Simulation summary

Mg5S4Se (space group I4/mmm)
functional: LDA
bulk modulus: 80 GPa

TiHfCd₂O₆ (space group R3)
functional: MACE-MPA-0 (machine-learned potential)
bulk modulus: 111 GPa

WTiSi₄ (space group Amm2)
functional: MACE-MPA-0 (machine-learned potential)
remark: doubtful: it relaxed to a cell whose proportions differ from the given one's by over 8%
bulk modulus: 141 GPa

CrCeAsS (space group P4/nmm)
functional: PET-OMat-S (machine-learned potential)
bulk modulus: 40 GPa

cubic lead zirconium oxide (space group Pm3̄m)
functional: MACE-MPA-0 (machine-learned potential)
bulk modulus: 160 GPa
lab value: PbZrO3 (Pbam): bulk modulus 102 GPa

Pb₃La (space group Pm3̄m), on the lattice of LaSn3
functional: PET-OMat-S (machine-learned potential)
bulk modulus: 72 GPa

cubic perovskite VRbF₃
functional: MACE-MPA-0 (machine-learned potential)
bulk modulus: 66 GPa

ordered In₀.₈₇₅Al₀.₁₂₅N (space group Cm)
functional: MACE-MPA-0+D3(BJ) (machine-learned potential)
bulk modulus: 130 GPa

Y2O3 (space group Pbcn), on the lattice of In2O3
functional: PBEsol
bulk modulus: 244 GPa
lab value: unstrained Y2O3 (Ia-3): bulk modulus 145 GPa

GaNaSe₂ (space group I4/mcm)
functional: PBEsol
bulk modulus: 31 GPa

rock-salt SiC (space group Fm-3m)
functional: WC
bulk modulus: 244 GPa
lab value: SiC (zinc-blende (B3, 3C), F-43m): bulk modulus 228 GPa (powder, 300 K, in situ synchrotron XRD)

PdCoRu₂ (space group P4/mmm)
functional: PET-OMat-S (machine-learned potential)
bulk modulus: 227 GPa

GaBP2 (space group P-4m2)
functional: revPBE
bulk modulus: 100 GPa

AgH2AlCO5 (space group Imma)
functional: MACE-MPA-0 (machine-learned potential)
bulk modulus: 56 GPa

V₂O₂Se (space group I4/mmm)
functional: MACE-MPA-0 (machine-learned potential)
bulk modulus: 146 GPa

Ga3PBi2 (space group Imm2)
functional: PBEsol
bulk modulus: 51 GPa

ordered InSe₀.₈₇₅S₀.₁₂₅ (space group P3m1)
functional: MACE-MPA-0+D3(BJ) (machine-learned potential)
bulk modulus: 28 GPa

In5Sb4As (space group R3m)
functional: PET-MAD-S 1.6 (machine-learned potential)
bulk modulus: 46 GPa

CdBi₂S₄ (space group I4̄2d)
functional: PET-OMAD-S (machine-learned potential)
bulk modulus: 50 GPa

Ta₂GaScO₈ (space group Imm2)
functional: SevenNet-0 (machine-learned potential)
bulk modulus: 190 GPa

TaVO₄ (space group Cmmm)
functional: PBE
bulk modulus: 203 GPa

NdLaO₃ (space group P3m1)
functional: MACE-MPA-0 (machine-learned potential)
bulk modulus: 117 GPa

Cu2ScAlO4 (space group P2/m)
functional: PBEsol
bulk modulus: 162 GPa

HgLi₃ (space group Fm3̄m)
functional: PBEsol
bulk modulus: 28 GPa

CsSbSe₂ (space group P2/c)
functional: PET-MAD-S 1.6 (machine-learned potential)
bulk modulus: 12 GPa

Ba2ZrSnO6 (space group P4/mmm)
functional: MACE-MPA-0 (machine-learned potential)
bulk modulus: 138 GPa

half-Heusler PdScSb (space group F4̄3m)
functional: r2SCAN
bulk modulus: 109 GPa

Na2Se (space group P63/mmc), at 0.5 GPa
functional: PBE
bulk modulus: 27 GPa

rock-salt scandium arsenide (space group Fm3̄m)
functional: r2SCAN
bulk modulus: 92 GPa

ordered Zn₀.₈Hg₀.₂Te (space group Imm2)
functional: LDA
bulk modulus: 53 GPa

AlN (space group F-43m)
functional: PET-OMAD-S+D3(BJ) (machine-learned potential)
bulk modulus: 201 GPa
lab value: AlN (wurtzite, P63mc): bulk modulus 202 GPa

Zr2PtNiGe2 (space group P-4m2)
functional: SevenNet-l3i5+D3(BJ) (machine-learned potential)
bulk modulus: 151 GPa